First-principles data

| compound | space group | functional | volume [Å³ per atom] | experiment |
|---|---|---|---|---|
| Hf3Ga9Ge2 | P4/mmm | DFT-PBE | 18 | - |
| Cu2PtS6 | Pnnm | DFT-r2SCAN | 17 | - |
| Gd3Sc2S7 | C2/m | DFT-r2SCAN | 22 | - |
| SrPtGeSb2 | I4mm | r²SCANh | 24 | - |
| L12 Pd3Pt | - | DFT-PBE | 15 | - |
| NiMn4Fe3O8 | R-3 | PBE+U | 11 | - |
| NaGaH4 | Cmcm | DFT-r2SCAN | 13 | volume 13.32 Å³/atom (diffraction) |
| Rb2BrF | R-3m | r²SCAN+rVV10 | 30 | - |
| KFe(CO3)2 | Pa-3 | DFT-r2SCAN | 11 | - |
| MgTi3Ru2Pt2 | P4/nmm | DFT-PBE | 15 | - |
| NaCuTe | Pnma | r²SCAN+rVV10 | 21 | NaCuTe (P4/nmm): volume 22.73 Å³/atom (diffraction) |
| SiCl4 | P21/c | r²SCAN+D4 | 28 | - |
| Ba2NI | R-3m | DFT-PBE | 32 | - |
| SiB5C | C2/m | DFT-PBE | 8 | - |
| Lu(BF4)F2 | I-4 | DFT-r2SCAN | 13 | - |
| Li2ZnI4 | I-4 | r²SCANh | 35 | Li2ZnI4 (Pnma): volume 31.79 Å³/atom (diffraction) |
| RbNa2BO3 | Pmmn | r²SCAN+rVV10 | 18 | - |
| Sr2RhH5 | I4mm | DFT-PBE | 14 | - |
| Hf3Ru2Ge3 | Cmcm | DFT-PBE | 17 | - |
| RbKPdI6 | I-4 | HSEsol | 37 | - |
| ScRhO3 | R3c | vdW-DF-cx | 11 | - |
| double perovskite Sr2YSbO6 | - | DFT-r2SCAN | 14 | - |
| Re6BC2 | P63/mmc | DFT-r2SCAN | 12 | - |
| Na4Zr5S11 | P2/m | DFT-PBEsol | 23 | - |